Calculated properties

| crystal | space group | system | theory | result | experiment |
|---|---|---|---|---|---|
| BN | P-6m2 | started as P-6m2 | rev-vdW-DF2 | atomic volume 9 Å3/atom | BN (F-43m): volume 5.91 Å³/atom (diffraction) |
| trigonal YOF | - | at 2.5 GPa | hybrid DFT (HSE06) | computed VBM–CBM gap 6.8 eV | YOF (R-3m) at ambient pressure: band gap 7.2 eV (powder) |
| LaAgSb2 | P4/nmm | - | DFT-PBEsol | atomic volume 26 Å3/atom | - |
| B1 Ta2 | P-3m1 | - | PET-OMat-S (machine-learned potential) | bulk modulus B 207 GPa | - |
| As2 Cd2 Sr1 | P-3m1 | - | DFT-PBEsol | crystal density 6.110 g/cm3; avg. NN distance r<sub>NN</sub> 2.799 Å; a-axis length 4.444 Å; lattice constant c 7.347 Å; avg. NN distance at the Sr site (6 neighbors) 3.150 Å | a = 4.46, c = 7.42 Å |
| ordered CdSe<sub>0.25</sub>S<sub>0.75</sub> | Cm | - | DFT-PBE | atomic volume 27 Å3/atom | - |
| 2H-Si | - | -1.5% biaxial strain in the (10-10) plane | WC | atomic volume 20 Å3/atom | unstrained Si (Fd-3m): volume 20.02 Å³/atom (300 K, diffraction) |
| As1 Mg1 Na1 | P4/nmm | - | DFT (LDA) | harmonic mean of the directional hole effective masses 0.257 mₑ | - |